First-principles data

## Mg4Te2SSe (Pmm2)
r²SCAN results
average volume per atom: 28.8 Å^3/atom

## LaRhGa (Amm2)
GGA-PBEsol results
average volume per atom: 21.8 Å^3/atom

## Sr2ZnO2ClBr (I4mm)
r²SCAN results
average volume per atom: 19.2 Å^3/atom

## tetragonal GeMg2PbSb4 (I-4)
GGA-PBEsol results
average volume per atom: 33.5 Å^3/atom

## BaCu3In (I4mm)
r2SCAN+SOC results
average volume per atom: 21.4 Å^3/atom

## orthorhombic Mo3Nb4Pt (Pmmm), under biaxial strain of +1.5% in the (001) plane
r²SCAN results
average volume per atom: 16.9 Å^3/atom

## Cu2ZnSiS2Te2 (C2), -0.75% biaxial strain in the (001) plane
vdW-DF-cx results
average volume per atom: 22.1 Å^3/atom

## tetragonal CoSi2 (I4/mcm)
r²SCAN results
average volume per atom: 11.8 Å^3/atom
lab value: CoSi2 (Fm-3m): volume 12.87 Å³/atom (diffraction)

## orthorhombic C2TiZr (Pmmn)
SG4 results
average volume per atom: 11.3 Å^3/atom

## rhombohedral Al3PtTi2 (R-3m)
HSE06 results
average volume per atom: 15.5 Å^3/atom

## tetragonal Ga2LaMn2 (I4/mmm)
r²SCAN results
remark: not the ground state
average volume per atom: 20.6 Å^3/atom

## 2H-ScCuO2 (P63/mmc), at 7.5 GPa
mBEEF results
average volume per atom: 12.5 Å^3/atom
lab value: ScCuO2 (P63/mmc) at ambient pressure: volume 12.78 Å³/atom (200 K, diffraction)

## orthorhombic Cd3Hg2S2Te3 (Imm2)
BEEF-vdW results
average volume per atom: 33.2 Å^3/atom

## cubic LaPdRuY (F-43m)
r²SCAN results
average volume per atom: 21.9 Å^3/atom

## cubic NPtTa3 (Pm-3m)
rVV10 results
average volume per atom: 15.4 Å^3/atom

## Al5N2As2Sb (R3m)
GGA-PBEsol results
average volume per atom: 18.1 Å^3/atom

## hexagonal LuNaO2 (P6_3/mmc)
r2SCAN+rVV10+SOC results
average volume per atom: 13.0 Å^3/atom

## trigonal Al2In2SeTe3 (P3m1)
vdW-DF results
average volume per atom: 35.7 Å^3/atom

## trigonal AlBGa2Sb4 (P3m1), under biaxial strain of -1% in the (0001) plane
r²SCAN results
average volume per atom: 25.8 Å^3/atom

## monoclinic AlGaSe3 (Cc)
SCAN+rVV10 results
average volume per atom: 24.8 Å^3/atom

## monoclinic Au3Sn4 (C2/m)
SevenNet-l3i5 (machine-learned potential) results
average volume per atom: 24.8 Å^3/atom

## antifluorite AsRh2
HSE12 results
average volume per atom: 14.9 Å^3/atom

## Si7C (Pmm2), +2.4% uniaxial strain along [010]
Tersoff (force field) results
average volume per atom: 17.2 Å^3/atom

## KCuH2 (C2/m)
GGA-PBEsol results
average volume per atom: 15.5 Å^3/atom

## tetragonal BaCaMg (I4mm)
WC results
remark: doubtful: it relaxed to a cell whose proportions differ from the given one's by over 8%
average volume per atom: 38.1 Å^3/atom

## Sr2HfPtO6 (C2/m), +3% biaxial strain in the (001) plane
GGA-PBEsol results
average volume per atom: 13.2 Å^3/atom

## rhombohedral Li4PbSb2 (R-3m)
PET-MAD-S 1.6 (machine-learned potential) results
average volume per atom: 22.4 Å^3/atom

## hexagonal InZn (P6_3/mmc)
r²SCAN results
average volume per atom: 21.1 Å^3/atom

## rhombohedral Cd4STe4Zn (R3m)
N12 results
average volume per atom: 31.3 Å^3/atom

## cubic Cs3HO4Te (P-43m)
HSE06 results
average volume per atom: 27.6 Å^3/atom

## hexagonal CRe3 (P-6m2)
vdW-DF3-opt2 results
average volume per atom: 12.4 Å^3/atom

## B2 BaTe, under biaxial strain of -0.5% in the (001) plane
r²SCAN results
average volume per atom: 37.8 Å^3/atom
lab value: unstrained BaTe (Fm-3m): volume 42.62 Å³/atom (diffraction)